{"compound": "BaSr3O4", "space_group": "Amm2", "method": "r²SCAN", "remark": "doubtful: two programs disagree under PBEsol", "volume [Å³ per atom]": 23.8}
{"compound": "monoclinic Bi8O8TeS3", "space_group": "C2/m", "method": "r²SCAN", "volume [Å³ per atom]": 18.6}
{"compound": "tetragonal Os2PO5", "space_group": "I4_1/amd", "method": "MACE-MPA-0 (machine-learned potential)", "volume [Å³ per atom]": 11.9}
{"compound": "monoclinic K5RbBr6", "space_group": "Cm", "method": "PET-OMAD-S+D3(BJ) (machine-learned potential)", "volume [Å³ per atom]": 33.7}
{"compound": "tetragonal TaNi2AlGe2", "space_group": "I4mm", "method": "PBEsol", "volume [Å³ per atom]": 13.4}
{"compound": "CaCu5-type YCo5", "experiment": "volume = 14.02 Å³/atom (diffraction)", "method": "PBEsol", "volume [Å³ per atom]": 13.1}
{"compound": "tetragonal CaWO4", "space_group": "I4_1/amd", "experiment": "CaWO4 (I41/a): volume = 13.03 Å³/atom (diffraction)", "method": "MACE-MPA-0 (machine-learned potential)", "volume [Å³ per atom]": 15.8}
{"compound": "tetragonal LaRhAsO", "space_group": "P4/nmm", "method": "MACE-MPA-0 (machine-learned potential)", "volume [Å³ per atom]": 18.0}
{"compound": "Ge5C3", "space_group": "I-42m", "method": "BEEF-vdW", "volume [Å³ per atom]": 14.8}
{"compound": "orthorhombic BaAl2O4", "space_group": "Ama2", "experiment": "BaAl2O4 (P6322): volume = 14.82 Å³/atom (diffraction)", "method": "LDA", "volume [Å³ per atom]": 14.2}
{"compound": "BaCaF2", "space_group": "R-3m", "method": "PBEsol", "volume [Å³ per atom]": 25.5}
{"compound": "tetragonal IrRh2Zn", "space_group": "I-4m2", "method": "PBEsol", "volume [Å³ per atom]": 13.5}
{"compound": "Pd3Te2", "space_group": "Cmcm", "method": "r²SCAN", "volume [Å³ per atom]": 19.8}
{"compound": "tetragonal HfPt8", "space_group": "I4/mmm", "method": "PET-MAD-S 1.6 (machine-learned potential)", "volume [Å³ per atom]": 15.7}
{"compound": "NaCNS", "space_group": "Pnma", "experiment": "volume = 19.36 Å³/atom (diffraction)", "method": "r²SCAN+D3(BJ)", "volume [Å³ per atom]": 18.1}
{"compound": "InGa3Al2N4P2", "space_group": "C2", "method": "SevenNet-l3i5 (machine-learned potential)", "volume [Å³ per atom]": 14.7}